Calculated properties

DFT-PBEsol run on Ca1 Cu3 O5 Sr1 [Imm2] finished: formation energy = -1.54 eV/atom
rVV10 run on ordered W0.5Mo0.5Te2 [Pm], neutral Te_Mo (site 2 of 2), 24-atom cell, from the pure elements finished: formation energy = 2.36 eV
DFT-PBEsol run on Cd1 Mg1 O3 Zn1 [P3m1], neutral Li_i, 36-atom cell finished: largest shift of a host atom = 0.174 Å
DFT-PBE run on ScInN2, (11-20) film, about 8 Å thick ({110} on the underlying cubic axes), with Sb for the outermost N finished: density of states within about 0.2 eV of the Fermi level = 0.334 states/eV per atom
DFT-PBEsol run on ordered PbS0.5Se0.5 [P4/mmm], neutral Se_Pb (next to 4 S and 2 Se), 32-atom cell finished: mean outward shift of the defect site's first shell of neighbours = 0.024 Å, largest shift of a host atom = 0.320 Å
DFT (LDA) run on (001) B20 MnGe surface, 6.9 Å film finished: mean distance to the nearest neighbour = 2.369 Å, distance between the film's outermost nuclei = 5.542 Å, shortest distance between two atoms = 2.324 Å
MACE-MPA-0+D3(BJ) (machine-learned potential) run on Bi2 Mn1 Se2 Te2 [R-3m] finished: volume = 27.9 Å³/atom
DFT-PBEsol run on HfNBr, sheet finished: lattice constant a = 3.584 Å, height between the outermost atoms = 6.485 Å
DFT-PBE run on ordered MgGe0.5Si0.5O3 [R3], neutral V_Mg (site 2 of 2), 40-atom cell finished: mean outward shift of the defect site's first shell of neighbours = 0.084 Å, largest shift of a host atom = 0.135 Å
DFT-PBEsol run on antifluorite Mg2Sn [Fm-3m], (111) surface, 7.8 Å film finished: mean distance to the nearest neighbour = 2.860 Å, distance between the film's outermost nuclei = 5.273 Å, shortest distance between two atoms = 2.813 Å
DFT-PBEsol run on C1 Nb1 W1 [P3m1], Mo_W, 1 in 9 finished: substitution energy = -0.12 eV
DFT-PBEsol run on Pb1 S1 Se2 Sn2 [P3m1] finished: elastic constant C33 = 81.48 GPa, elastic constant C44 = 50.50 GPa, Poisson's ratio (Hill average) = 0.263
DFT-PBEsol run on ordered Sn0.5Ge0.25Si0.25O2 [Cmm2], neutral V_O (site 1 of 4), 24-atom cell, from the pure elements finished: formation energy = 4.01 eV
DFT-PBEsol run on Ru2Co5Ge2Si2 [P3m1] finished: lattice constant a = 3.941 Å, lattice constant c = 10.14 Å, density = 8.496 g/cm³, mean distance to the nearest neighbour = 2.313 Å, mean distance from Co to its 11 nearest neighbours = 2.540 Å
DFT-PBE run on ordered PtTe1.25S0.75, sheet (remark: doubtful) finished: ionization potential = 4.79 eV
optB88-vdW run on (11-20) Ge1 Si5 surface [P3m1], 5.9 Å film, hydrogen-capped finished: electron affinity = 3.49 eV
DFT-PBE run on In1 N1 [F-43m], S_N, 12.5% S finished: lattice constant a = 5.178 Å, mean distance from the doped site to its 4 nearest neighbours = 2.493 Å, change in volume per atom = 7.676 %
DFT-PBE run on Au1 In1 Ni1 Sn1 [P3m1] finished: lattice constant a = 4.204 Å, lattice constant c = 5.292 Å, density = 10.03 g/cm³, mean distance to the nearest neighbour = 2.656 Å, shortest distance between two atoms = 2.639 Å
PBE0@PBE run on cotunnite SrF2 finished: theoretical widest gap near the Fermi level = 10.35 eV, theoretical gap between filled and empty levels = 10.35 eV
DFT (LDA) run on (110) Hg2 K1 surface [Imma], 6.5 Å film (remark: doubtful) finished: work function = 3.07 eV
DFT-PBE run on fluorite-type LuH2 [Fm-3m] finished: volume = 10.5 Å³/atom [experiment: volume = 10.62 Å³/atom (diffraction)]
DFT-PBEsol run on face-centered tetragonal In finished: density of states within about 0.4 eV of the Fermi level = 0.428 states/eV per atom, Drude plasma energy (mean over directions) = 10.77 eV, Drude plasma energy (in the basal plane) = 10.91 eV, Drude plasma energy (along c) = 10.49 eV, resistivity times mean free path, ρλ (mean over directions) = 6.769 10⁻¹⁶ Ω m², resistivity times mean free path, ρλ (in the basal plane) = 6.580 10⁻¹⁶ Ω m² [experiment: plasma energy = 10.9 eV (unrestricted Drude plus two-Lorentz fit)]
DFT-PBE run on (110) Fe1 Pb1 Ru2 surface [Fm-3m], 4.4 Å film finished: work function = 4.35 eV
PBE+D3(BJ) run on Ag1 Al3 [Pm-3m], neutral Ag_Al, 32-atom cell, Al-rich (remark: doubtful: it includes the strain energy of another functional's geometry) finished: formation energy = -0.54 eV